Calculated properties

Q: What does PBE+D3(BJ) give for LaNdTe6 in Amm2?
A: The DOS near E_F (about ±0.2 eV) is 0.374 states/eV per atom, the spin polarisation of the electronic states near the Fermi level is 33.25 % and the highest spin magnetic moment among all atomic sites is 3.163 μB.

Task: estimate the PBEsol result for Rh3LaB in Pm-3m (remark: doubtful).
Answer: DOS near E_F (about ±0.4 eV) 0.529 states/eV per atom

Task: estimate the LDA result for BeCl2 in P-3m1.
Answer: calculated band gap 5.62 eV

Q: What does PBEsol give for HfW2TiO8 in Pmmm?
A: The calculated band gap is 0.00 eV.

Task: estimate the PBEsol result for a (11-20)-oriented surface of GeSi4C in P3m1 (5.5 Å thick film).
Answer: average nearest-neighbor distance 2.109 Å, distance between the top and bottom atomic planes of the slab 4.577 Å and min. internuclear distance 1.551 Å

Q: What does rev-vdW-DF2 give for WSSe in P-6m2?
A: The calculated maximum bandgap in the neighbourhood of the Fermi energy is 0.845 eV and the calculated highest occupied to lowest unoccupied eigenvalue gap is 0.845 eV.
Experimentally, WSSe (P3m1) has an optical gap of 1.9 eV (film, 1 layer, 0 K, photoluminescence).

Q: What does PBEsol give for the (10-10) surface of wurtzite InAs in P63mc (11.1 Å film)?
A: The average nearest-neighbor distance is 2.603 Å, the distance between the top and bottom atomic planes of the slab is 9.291 Å and the min. internuclear distance is 2.550 Å.

Q: What does BLYP give for the neutral Zn vacancy in ZnTe (zinc telluride) in Imm2 (in-plane strain: -3% biaxial, plane: (110), cell size: 32 atoms, μ_Te at the Te-rich limit) (remark: doubtful: it includes the strain energy of another functional's geometry)?
A: The formation energy is 0.70 eV.